high quartz (silicon dioxide), -1.2% biaxial strain in the (10-10) plane / GLLB-SC / computed smallest direct gap 10.05 eV [experimental value: unstrained SiO2 (P42/mnm): optical gap 8.75 eV (single crystal, 290 K, optical absorption threshold)]
Sn$_4$S$_5$SeTe$_2$ (Cm), +4.5% biaxial strain in the (010) plane / DFT-PBEsol (remark: doubtful: the average over energy may be far from the value at the Fermi level itself, and can even change the other way) / density of states within about 0.4 eV of the Fermi level 0.176 states/eV per atom
beta-nickel diarsenide / DFT-PBE / density of states within about 0.2 eV of the Fermi level 0.422 states/eV per atom
ScYO$_3$ (P3m1) / BLYP / volume 13.0 Å³ per atom
cubic perovskite yttrium orthoaluminate / DFT-PBE / elastic constant C44 146.6 GPa
BaPbZr$_2$O$_6$ (Cm) / SevenNet-l3i5 (machine-learned potential) / volume 15.3 Å³ per atom
L12 TiPd3 (Pm-3m) / DFT-PBEsol / formation energy -0.67 eV per atom [experimental value: TiPd3 (P63/mmc): formation enthalpy -0.6737 eV/atom (powder, direct synthesis calorimetry)]
TlAg$_3$Se$_2$ (C2/m) / DFT-PBEsol / computed band gap 0.33 eV
GdPd$_3$ (Pm$\bar{3}$m), +1.6% biaxial strain in the (110) plane, other dimensions held / DFT-r2SCAN / mean Fermi velocity 5.847 10⁵ m/s / largest spin moment on one atom 6.821 μB
InGaAsBi (R3m) / r2SCAN+SOC / bulk modulus 47 GPa
CuAu-ordered InGaP$_2$ (P$\bar{4}$m2) / GFN1-xTB (tight binding) / volume 24.1 Å³ per atom
SrInSn (Pnma) / DFT-PBEsol / volume 29.4 Å³ per atom